When MnS2 (space group R-3m, No. 166) is calculated with rev-vdW-DF2, the volume is 17.7 Å³/atom. When MnS2 (Pa-3) is measured, the volume is 18.76 Å³/atom (diffraction).
We ran GFN1-xTB (tight binding) on ordered Sn0.875Si0.125 (space group P3m1, No. 156) (+0.75% biaxial strain in the (0001) plane) and found that its volume is 32.9 Å³/atom.
We ran SevenNet-0 (machine-learned potential) on L10 FePt (space group P4/mmm) (+1% biaxial strain in the (001) plane) and found that its volume is 14.2 Å³/atom. In the lab, unstrained FePt (P4/mmm) shows a volume of 13.80 Å³/atom (diffraction).
We ran DFT-r2SCAN on PdIr3GeSi (space group Pmma, No. 51) (at 12 GPa) and found that its volume is 13.7 Å³/atom.
When Sc2H3P3O9 (space group P63/m, No. 176) (+1.5% biaxial strain in the (0001) plane) is calculated with CHGNet 0.3.0+D3(BJ) (machine-learned potential), the volume is 13.5 Å³/atom. In the lab, unstrained Sc2H3P3O9 (P63/m) shows a volume of 13.52 Å³/atom (293 K, diffraction).
We ran DFT-r2SCAN on Ba2SnTiO6 (space group P4/mmm, No. 123) (at 6 GPa) and found that its volume is 13.0 Å³/atom.
We ran MACE-MPA-0 (machine-learned potential) on InAlO3 (space group R3m) and found that its volume is 11.2 Å³/atom.
When SrTiO3 (space group P4mm, No. 99) is calculated with DFT-PBEsol, the volume is 11.8 Å³/atom. As measured, SrTiO3 (Pm-3m) has a volume of 11.91 Å³/atom (diffraction).